Simulation summary

DFT-LDA run on Pt3V2SSe9 (P3m1, no. 156) finished: near-Fermi-level density of states (DOS, window half-width ≈ 0.4 eV) = 0.494 states/eV per atom, spin polarization around the Fermi energy = 62.67 %, maximum site-projected spin moment = 1.496 Bohr magnetons
rSCAN run on NiRu5Ge3Si3 (Imm2, no. 44), uniaxial [010] strain of +0.8% finished: near-Fermi-level density of states (DOS, window half-width ≈ 0.4 eV) = 0.402 states/eV per atom
GGA-PBEsol run on Ni4V4GeSi3 (Pm, no. 6) finished: near-Fermi-level density of states (DOS, window half-width ≈ 0.4 eV) = 0.814 states/eV per atom
GGA-PBEsol run on Tl2Pt10AsP (Pmmm, no. 47), uniaxial [100] strain of -2.4%, laterally clamped finished: near-Fermi-level density of states (DOS, window half-width ≈ 0.4 eV) = 0.245 states/eV per atom, strain energy per atom = 9.082 meV atom⁻¹, axial stress under uniaxial loading (tensile positive) = -7.547 GPa
GGA-PBEsol run on HfZr2Ta5Si4 (Cmm2) finished: near-Fermi-level density of states (DOS, window half-width ≈ 0.4 eV) = 0.562 states/eV per atom
AM05 run on CrFeNi2 (Pmmm), +1.6% biaxial strain in the (001) plane finished: near-Fermi-level density of states (DOS, window half-width ≈ 0.4 eV) = 1.131 states/eV per atom, maximum site-projected spin moment = 2.494 Bohr magnetons
GGA-PBE run on Ga6Co6Mg (P6/mmm, no. 191) finished: near-Fermi-level density of states (DOS, window half-width ≈ 0.4 eV) = 0.940 states/eV per atom, spin polarization around the Fermi energy = -52.53 %, maximum site-projected spin moment = 0.606 Bohr magnetons
GGA-PBEsol run on Ti4GeSi7 (C2, no. 5), uniaxial [001] strain of +3%, laterally clamped finished: near-Fermi-level density of states (DOS, window half-width ≈ 0.4 eV) = 0.385 states/eV per atom, strain energy per atom = 15.03 meV atom⁻¹, axial stress under uniaxial loading (tensile positive) = 11.15 GPa
r²SCAN run on Ni4CoSi10 (Immm, no. 71) finished: near-Fermi-level density of states (DOS, window half-width ≈ 0.4 eV) = 0.187 states/eV per atom
rev-vdW-DF2 run on AlTi6SiC4 (P-6m2, no. 187), (0001) in-plane biaxial strain of +3% (remark: doubtful: the average over energy may be far from the value at the Fermi level itself, and can even change the other way) finished: near-Fermi-level density of states (DOS, window half-width ≈ 0.4 eV) = 0.333 states/eV per atom
GGA-PBE run on Ge8Si7C (Cm, no. 8), 2 GPa finished: near-Fermi-level density of states (DOS, window half-width ≈ 0.4 eV) = 0.074 states/eV per atom
GGA-PBEsol run on InAgNi2 (P-6m2, no. 187), (0001) in-plane biaxial strain of +1.5% finished: near-Fermi-level density of states (DOS, window half-width ≈ 0.4 eV) = 0.734 states/eV per atom, strain energy per atom = 3.882 meV atom⁻¹, mean in-plane stress σ∥ (positive = tensile) = 2.723 GPa
rev-vdW-DF2 run on Mo3TiSe3Te5 (P3m1, no. 156), (0001) in-plane biaxial strain of +3% finished: near-Fermi-level density of states (DOS, window half-width ≈ 0.4 eV) = 0.267 states/eV per atom, mean in-plane stress σ∥ (positive = tensile) = 4.180 GPa
r2SCAN+rVV10 run on Ti3HfSi8 (Amm2, no. 38), shear strain of +4.5% between the [100] and [010] directions finished: near-Fermi-level density of states (DOS, window half-width ≈ 0.4 eV) = 0.262 states/eV per atom
r²SCAN run on RbFeH4 (P4/mmm) (remark: not the ground state) finished: near-Fermi-level density of states (DOS, window half-width ≈ 0.4 eV) = 0.568 states/eV per atom, maximum site-projected spin moment = 1.639 Bohr magnetons
rVV10 run on Ge3HfNb2O9 (P4mm, no. 99) finished: near-Fermi-level density of states (DOS, window half-width ≈ 0.4 eV) = 0.244 states/eV per atom
optB88-vdW run on MoAsI (Pnma, no. 62), under biaxial strain of +1% in the (001) plane, other dimensions fixed finished: near-Fermi-level density of states (DOS, window half-width ≈ 0.4 eV) = 0.615 states/eV per atom
GGA-PBEsol run on 4H-BaRuO3 (P63/mmc), +3% biaxial strain in the (0001) plane, other dimensions held (remark: doubtful) finished: near-Fermi-level density of states (DOS, window half-width ≈ 0.4 eV) = 0.638 states/eV per atom
BLYP run on NbAs2 (Pa-3) finished: near-Fermi-level density of states (DOS, window half-width ≈ 0.4 eV) = 1.300 states/eV per atom, relative total energy (C2/m phase taken as zero) = 515.7 meV atom⁻¹
DFT-LDA run on Hf6CN5 (P-3m1, no. 164), uniaxial [1-100] strain of +1%, laterally clamped finished: near-Fermi-level density of states (DOS, window half-width ≈ 0.4 eV) = 0.279 states/eV per atom
DFT-LDA run on orthorhombic NiTiSi, (100) in-plane biaxial strain of -1.5% finished: near-Fermi-level density of states (DOS, window half-width ≈ 0.4 eV) = 0.543 states/eV per atom
r²SCAN run on WNb (I4_1/amd, no. 141) finished: near-Fermi-level density of states (DOS, window half-width ≈ 0.4 eV) = 0.671 states/eV per atom
GGA-PBEsol run on Mo2HfN3 (P-6m2, no. 187) finished: near-Fermi-level density of states (DOS, window half-width ≈ 0.4 eV) = 0.398 states/eV per atom
r²SCAN run on Si5C7 (Cm, no. 8) finished: near-Fermi-level density of states (DOS, window half-width ≈ 0.4 eV) = 0.085 states/eV per atom
RPBE run on NbZr2HfO8 (P-4m2, no. 115) (remark: doubtful) finished: near-Fermi-level density of states (DOS, window half-width ≈ 0.4 eV) = 0.254 states/eV per atom
DFT-LDA run on Ti7Ag3Al4 (P4mm) finished: near-Fermi-level density of states (DOS, window half-width ≈ 0.4 eV) = 1.028 states/eV per atom
GGA-PBE run on Zr3TiO6Te2 (Pm), +1.6% biaxial strain in the (010) plane, other dimensions held finished: near-Fermi-level density of states (DOS, window half-width ≈ 0.4 eV) = 0.143 states/eV per atom, strain energy per atom = 2.926 meV atom⁻¹, mean in-plane stress σ∥ (positive = tensile) = 2.028 GPa
GGA-PBE run on Ta2N2PCl (Pc, no. 7), (010) in-plane biaxial strain of +2% finished: near-Fermi-level density of states (DOS, window half-width ≈ 0.4 eV) = 0.276 states/eV per atom, strain energy per atom = 9.206 meV atom⁻¹, mean in-plane stress σ∥ (positive = tensile) = 5.035 GPa
GGA-PBE run on NiS (P6_3/mmc, no. 194), in the unit cell of CuS finished: near-Fermi-level density of states (DOS, window half-width ≈ 0.4 eV) = 1.057 states/eV per atom, spin polarization around the Fermi energy = -18.01 %, maximum site-projected spin moment = 0.433 Bohr magnetons [observed: unstrained NiS (NiAs type, P63/mmc): ordered moment 1.7 μB (for Ni, low-temperature phase, approximate)]
GGA-PBEsol run on CoFe3Li4O8 (R-3m, no. 166), uniaxial [0001] strain of +0.5% (remark: doubtful) finished: near-Fermi-level density of states (DOS, window half-width ≈ 0.4 eV) = 0.487 states/eV per atom
r²SCAN run on RuCa2O4 (Cmce, no. 64) finished: near-Fermi-level density of states (DOS, window half-width ≈ 0.4 eV) = 0.220 states/eV per atom, spin polarization around the Fermi energy = -80.46 %, maximum site-projected spin moment = 1.452 Bohr magnetons [observed: RuCa2O4 (Pbca): ordered moment 1.3 μB (for Ru, by neutron diffraction, on a powder)]
PBE+D3(BJ) run on AlB2As3 (Amm2, no. 38) (remark: doubtful) finished: near-Fermi-level density of states (DOS, window half-width ≈ 0.4 eV) = 0.095 states/eV per atom